DFT results

formula & symmetry & system & expt. & method & remark & result \\
\hline
YIn$_2$Al & P4/mmm & - & - & PET-OMAD-S (machine-learned potential) & - & bulk modulus B$_0$ 67 GPa \\
tetragonal platinum monosulfide & - & - & optical gap 0.8 eV (tetragonal, B17, polycrystal) & GW (G₀W₀@r2SCAN) & - & computed band gap 1.35 eV \\
Ga$_3$TeSe$_2$ & Cm & - & - & HSE06+D3(BJ) & - & computed min. direct gap 1.456 eV; orientationally averaged effective hole mass (harmonic average) 0.269 m_0; polycrystalline shear modulus in the Voigt-Reuss-Hill approximation 21.66 GPa; E$_{VRH}$ 53.77 GPa; VRH Poisson's ratio 0.241 \\
Zr4RuPd & P4/mmm & - & - & HSE06 hybrid DFT & - & DOS within ~0.2 eV of E$_F$ 0.638 states/eV per atom \\
Zr3S2Se4 & P-3m1 & +2% biaxial strain in the (0001) plane, other dimensions held & - & HISS & - & computed min. direct gap 1.978 eV \\
Ag$_2$LiAsTe$_4$ & I$\bar{4}$ & - & - & PET-OMAD-S (machine-learned potential) & - & E$_f$ -0.08 eV/atom \\
SrRu$_2$O$_6$ & P$\bar{3}$1m & biaxial ε$_∥$ = -1.6%, (10$\bar{1}$0) plane & - & r2SCAN meta-GGA & - & ΔE vs. the undeformed cell 2.617 meV per atom; mean in-plane stress (negative in compression) -2.040 GPa \\
Ge4S2SeTe & Cm & at 0.5 GPa & - & HSE06 hybrid DFT & - & computed band gap 0.51 eV \\
Pb2SnSSe2 & P-3m1 & - & - & r2SCAN meta-GGA & - & lowest Γ-point phonon frequency excluding acoustic modes (imaginary reported as negative) -25.74 cm⁻¹ \\
SnSi3O8 & Pmmm & - & - & MS-B86bl & - & V/N 9.1 A^3/atom \\
Y2AlSi2 & Immm & +0.5% biaxial strain in the (001) plane & - & HISS & - & lowest Γ-point phonon frequency excluding acoustic modes (imaginary reported as negative) 150.2 cm⁻¹ \\
Hg2Zn3S2Te3 & R3m & -1% biaxial strain in the (10-10) plane & - & r2SCAN meta-GGA & - & ΔE vs. the undeformed cell 1.382 meV per atom; mean in-plane stress (negative in compression) -0.836 GPa \\
LiBrF$_2$ & P6$_3$/mmc & - & - & r2SCAN meta-GGA & - & electron effective mass 0.84 m_0 \\
ZnCd$_3$S$_4$ & P6$_3$mc & - & - & r2SCAN+D3(BJ)-ATM & - & ΔH$_{mix}$ relative to CdS (P63mc) and ZnS (P63mc) 6.914 meV per atom \\
MgCd$_3$Hg$_2$S$_6$ & P3m1 & - & - & DFT (PBEsol) & - & orientationally averaged effective hole mass (harmonic average) 0.213 m_0; polycrystalline shear modulus in the Voigt-Reuss-Hill approximation 16.80 GPa; E$_{VRH}$ 46.10 GPa; second-order elastic constant C$_{11}$ 84.12 GPa; second-order elastic constant C$_{12}$ 51.95 GPa \\
Pb4CdS3Se2 & I4mm & - & - & r2SCAN meta-GGA & - & lattice parameter a 4.236 Å; c lattice constant 29.73 Å; volumetric mass density 7.442 g/cc; mean nearest-neighbor separation 2.821 Å \\
cinnabar-phase cadmium telluride & - & uniaxially strained by +1% along [1$\bar{1}$00], zero transverse strain & - & HSE06 hybrid DFT & - & lowest Γ-point phonon frequency excluding acoustic modes (imaginary reported as negative) 24.05 cm⁻¹ \\
CsRb$_2$Na$_3$Sb$_2$ & R$\bar{3}$m & - & - & HSE06 hybrid DFT & without LO-TO splitting & highest-frequency Γ mode without LO–TO splitting 250 cm⁻¹ \\
hafnia & P4$_2$/nmc & - & HfO2 (phase not stated): smallest direct gap 5.9 eV & DD-r2SCANH+SOC & - & computed min. direct gap 7.221 eV \\
Zn$_2$InSb$_2$ & P$\bar{3}$m1 & - & - & PET-OMat-S (machine-learned potential) & - & E$_f$ -0.01 eV/atom \\
Mg$_4$RhAu & P4/mmm & - & - & WC & without LO-TO splitting & highest-frequency Γ mode without LO–TO splitting 353 cm⁻¹ \\
Ta3NbCo4Ge4 & P-43m & +1% uniaxial strain along [110], other dimensions held & - & MACE-MPA-0+D3(BJ) (machine-learned potential) & - & lowest Γ-point phonon frequency excluding acoustic modes (imaginary reported as negative) 100.3 cm⁻¹ \\
Na2ZnSnSe3S & Cm & - & - & DFT (PBEsol) & - & polycrystalline shear modulus in the Voigt-Reuss-Hill approximation 5.76 GPa; E$_{VRH}$ 16.37 GPa; highest Γ-point phonon frequency of the simulation cell 313.6 cm⁻¹; ΔH$_{mix}$ relative to Na$_2$ZnSnS$_4$ (I$\bar{4}$2m) and Na$_2$ZnSnSe$_4$ (I$\bar{4}$2m) 1.719 meV per atom; VRH Poisson's ratio 0.420; speed of sound (longitudinal, polycrystalline) 3.319 km/s \\
2H-tantalum diselenide & - & uniaxial strain ε = +0.8% along [1$\bar{1}$00] & - & TM & - & DOS within ~0.2 eV of E$_F$ 0.807 states/eV per atom \\
NaCdP & P6$_3$/mmc & - & - & DFT-LDA & - & E$_f$ -0.29 eV/atom \\
beta-barium hexafluorozirconate & - & biaxial ε$_∥$ = -1.5%, (001) plane & unstrained BaZrF6 (Cmme): volume 15.02 Å³/atom (293 K, diffraction) & r2SCAN meta-GGA & - & V/N 14.9 A^3/atom \\
YHOSe & P2$_1$/m & - & - & DFT (PBEsol) & - & lowest Γ-point phonon frequency excluding acoustic modes (imaginary reported as negative) 92.23 cm⁻¹; average electronic part of the relative permittivity 5.670; zero-frequency electronic refractive index (directional average) 2.381 \\
HfZrPtSe$_6$ & P3m1 & - & - & r2SCAN+D3(BJ) & - & E$_f$ -1.19 eV/atom \\
TiCr$_5$ & C2/m & - & - & HSEsol & - & DOS within ~0.2 eV of E$_F$ 0.446 states/eV per atom \\
ZnHfN$_2$ & I$\bar{4}$2d & - & - & HSEsol & - & computed min. direct gap 3.738 eV \\
Ge$_3$S$_5$Se & Cm & biaxial ε$_∥$ = +2%, (001) plane & - & r2SCAN+rVV10 & without LO-TO splitting & highest-frequency Γ mode without LO–TO splitting 383 cm⁻¹ \\
cesium iridium sulfide CsIrS2 & #160 & - & - & DFT (PBEsol) & - & electron effective mass 0.48 m_0 \\